Computed values

When HgRuP2 (mercury ruthenium phosphide) in R3m, no. 160 (at 1.5 GPa) is calculated with SevenNet-l3i5 (machine-learned potential), the volume is 20.4 Å³/atom.

We ran PBEsol on Co3PtSi4 in R3 and found that its volume is 11.5 Å³/atom.

In the lab, unstrained PtGe (Pnma) shows a volume of 16.14 Å³/atom (diffraction). When MnP-type PtGe (+1.6% biaxial strain in the (001) plane) is calculated with PBEsol, the volume is 16.4 Å³/atom.

When ZrTaWSi6 (zirconium tantalum tungsten silicide) in P2, no. 3 (+0.75% uniaxial strain along [010]) is calculated with PET-MAD-S 1.6 (machine-learned potential), the volume is 14.6 Å³/atom.

As measured, Li2AgSb (F-43m) has a volume of 17.83 Å³/atom (diffraction). We ran RPBE on Li2AgSb (lithium silver antimonide) in Fm-3m, no. 225 and found that its volume is 18.6 Å³/atom.

Experiment gives Ca2MgWO6 (P21/c) a volume of 11.60 Å³/atom (293 K, diffraction). When Ca2MgWO6 (calcium magnesium tungsten oxide) in Fm-3m, no. 225 is calculated with r2SCAN, the volume is 11.8 Å³/atom.

When PbSiCTe in R3m, no. 160 (at 2 GPa) is calculated with PBE, the volume is 25.8 Å³/atom.

We ran PBEsol on ordered Sn0.5Ge0.5Te in C2/m, no. 12 (R-3m order) and found that its volume is 28.4 Å³/atom.